Computed values

Cd2BeSeTe2 [P3m1] / HSE / theoretical E$_{gap}$: 1.45 eV
orthorhombic GaNi$_{2}$Hf [Immm] / GGA-PBEsol / V/N: 13.5 Å3/atom [expt.: GaNi2Hf (Fm-3m): volume 13.81 Å³/atom (diffraction)]
zincblende GaN, +3.6% shear strain between [110] and [001] / HSE / theoretical direct gap E$_{g}$,dir: 2.865 eV [expt.: unstrained GaN (zincblende, F-43m): band gap 3.3 eV (low temperature)]
B2 AlRu [Pm-3m], +0.75% biaxial strain in the (110) plane / PET-MAD-S 1.6 (machine-learned potential) / energy relative to the unstrained structure: 1.773 meV per atom / mean in-plane normal stress in the tension-positive convention: 2.797 GPa
MgCdTe2 [R3m] / r²SCAN / theoretical direct gap E$_{g}$,dir: 1.828 eV
rhombohedral PdIr$_{2}$Ba [R3m] / GGA-PBEsol / mean density of states in a window of roughly ±0.2 eV centred on E$_{F}$: 1.057 states/eV per atom / average Fermi velocity: 2.377 10⁵ m/s / Voigt–Reuss–Hill shear modulus: 36.75 GPa / Young's modulus E in the Hill approximation: 97.30 GPa / C$_{11}$: 229.2 GPa / C$_{12}$: 78.34 GPa
rhombohedral Cd$_{3}$Be$_{2}$Se$_{5}$ [R3m] / LAK / CBM effective mass: 0.19 m₀
orthorhombic Au$_{3}$AgTa$_{6}$ [Amm2] / LDA / mean density of states in a window of roughly ±0.2 eV centred on E$_{F}$: 0.640 states/eV per atom
SrZnO2 [R-3m], at 12 GPa / PBEsol+D3(BJ)+U / wavenumber of the lowest-lying optical phonon at the Brillouin zone centre (negative if imaginary): 92.59 cm⁻¹
hexagonal NaGeSb [P6$_{3}$mc], +2% biaxial strain in the (0001) plane, other dimensions held / PET-OMat-S (machine-learned potential) / energy relative to the unstrained structure: 5.349 meV per atom / mean in-plane normal stress in the tension-positive convention: 1.435 GPa
orthorhombic AlInB$_{2}$As$_{4}$ [Pmm2] / AM05 / V/N: 19.4 Å3/atom
TlSbF4 [C2], +2% biaxial strain in the (001) plane / HSE / unit-cell parameter a: 8.024 angstrom / unit-cell parameter b: 5.352 angstrom / length of lattice vector c: 6.546 angstrom / theoretical density: 4.960 g/cm^3 / average nearest-neighbour interatomic distance: 2.110 angstrom / shortest F–neighbor distance in the first coordination shell: 1.941 angstrom
trigonal NbHfN$_{2}$ [P-3m1], 2 + 2 superlattice / r²SCAN / V/N: 11.1 Å3/atom
tetragonal Mn$_{3}$HfP$_{2}$ [I4mm], on the lattice of HfTi3P2 / PBEsol+SOC / magnetic moment per atom: 1.34 Bohr magnetons per atom
cubic AlZnRhIr [F-43m], -1.6% biaxial strain in the (110) plane / LAK / mean density of states in a window of roughly ±0.2 eV centred on E$_{F}$: 0.227 states/eV per atom / average Fermi velocity: 10.02 10⁵ m/s
cubic AlPtTa [F-43m] / DD-r²SCANH / theoretical E$_{gap}$: 1.01 eV